Q: What does r2SCAN give for the (110) facet of tetragonal TiTaC2 in P4/mmm (film thickness 8.8 Å)?
A: The surface energy σ is 1.6 J m-2.

Task: estimate the MACE-MPA-0 (machine-learned potential) result for monoclinic Ca4SnPbO8 in P2/m.
Answer: mean atomic volume 14 A^3/atom

Experimentally, KHg2 (Imma) has a band gap of 0 eV (a metal, no gap).
Task: estimate the r2SCAN result for orthorhombic KHg2 in Imma.
Answer: calculated E_g 0.0 eV

Experiment gives GeSe (Pnma) a smallest direct gap of 1.52 eV (nanostructure, 4 layers, diffuse reflectance).
Task: estimate the HSE06@PBE result for a sheet of rhombohedral GeSe in R3m (2 layers).
Answer: calculated E_g^dir 2.114 eV

Task: estimate the PET-OMAD-S (machine-learned potential) result for tetragonal Ti2Zn5Rh in I4/mmm.
Answer: Debye temperature from elastic constants 311.7 K

Task: estimate the PBE+D3(BJ) result for a two-dimensional (2D) nanosheet of trigonal SnSSe in P3m1 (4 monolayers).
Answer: mean NN distance 2.638 Å, thickness between the outermost atoms 20.86 Å and average spacing between neighboring layers 5.929 Å

Task: estimate the PET-OMat-S (machine-learned potential) result for the (11-20) facet of trigonal magnesium germanium nitride in P3m1 (film thickness 4.9 Å).
Answer: surface energy σ 1.2 J m-2

Task: estimate the PBE+D3 result for In3Se2S in Cm.
Answer: conduction-band effective mass 0.09 mₑ

Task: estimate the HSE06@PBE result for La replacing Zr (La_Zr) (site 1 of 2) in trigonal ZrSiC2 in P3m1 (substitution level 1/8) (remark: doubtful).
Answer: calculated max. energy gap near E_F 0.619 eV

Q: What does PBE give for the (010) facet of monoclinic Ga3AlN4 in Cm (film thickness 7.9 Å) (remark: doubtful: it includes the strain energy of another functional's geometry)?
A: The surface energy σ is 1.9 J m-2.

Task: estimate the PBE+D3(BJ) result for a two-dimensional (2D) nanosheet of monoclinic zinc tungstate in C2/c (1 ML).
Answer: energy of cleavage 0.4 J m-2

Q: What does PBEsol give for a neutral Zr-site vacancy (V_Zr) (site 2 of 2) in tetragonal Zr2GeSiO8 in I-4 (24-atom cell, μ_i = μ_i(pure element))?
A: The defect formation enthalpy ΔH_f is 17.2 eV.

Q: What does PBE give for the (001) surface of CoAl2 in I4/mmm (4.1 Å film)?
A: The electron work function is 3.8 eV.

Q: What does PBE give for a neutral Cu-site vacancy (V_Cu) (7-fold site) in monoclinic Cu3Se2 in Cm (30-atom simulation cell, Cu-rich chemical potentials)?
A: The defect formation enthalpy ΔH_f is 0.4 eV.

Task: estimate the PBE result for a neutral Ni-site vacancy (V_Ni) in fluorite-type nickel disilicide (24-atom simulation cell, Si-rich chemical potentials).
Answer: defect formation enthalpy ΔH_f 1.3 eV

Task: estimate the PBE result for a neutral H-site vacancy (V_H) in cubic Sr2FeH6 in Fm-3m (periodic cell with 36 atoms).
Answer: calculated max. energy gap near E_F 0.740 eV and calculated energy separation between the highest filled and lowest empty states 0.740 eV

Experimentally, GaSe (R3m) has a band gap of 2.0 eV.
Q: What does PBE0@PBE give for γ-gallium selenide in R3m?
A: The calculated E_g^dir is 1.951 eV.

Q: What does PBEsol give for Mn3SeTe2 in P-3m1?
A: The lattice parameter a is 3.864 Å and the lattice parameter c is 9.489 Å.

Task: estimate the PBE result for the (001) facet of rock-salt lead(II) sulfide (film thickness 14.9 Å) (remark: doubtful: it includes the strain energy of another functional's geometry).
Answer: surface energy σ 0.2 J m-2

Task: estimate the LDA result for a two-dimensional (2D) nanosheet of trigonal ScGe2SbS5 in P3m1 (1 ML) (remark: doubtful: it includes the strain energy of another functional's geometry).
Answer: formation enthalpy -0.8 eV/atom

Q: What does HSE06 give for a two-dimensional (2D) nanosheet of ZrSeTe?
A: The calculated E_g is 0.2 eV.

Q: What does r2SCAN give for the (111) surface of Ag in Fm-3m (21.5 Å film)?
A: The density of states within about 0.2 eV of the Fermi energy is 0.279 states/eV per atom.

Q: What does r2SCAN give for the (100) facet of tetragonal CaPd2Ge2 in I4/mmm (film thickness 8.7 Å)?
A: The electron work function is 4.1 eV.

Q: What does PBE give for Sc substituting for Sn in SnSi4C5 in P3m1 (1 in 4)?
A: The calculated max. energy gap near E_F is 1.230 eV and the calculated energy separation between the highest filled and lowest empty states is 0.000 eV.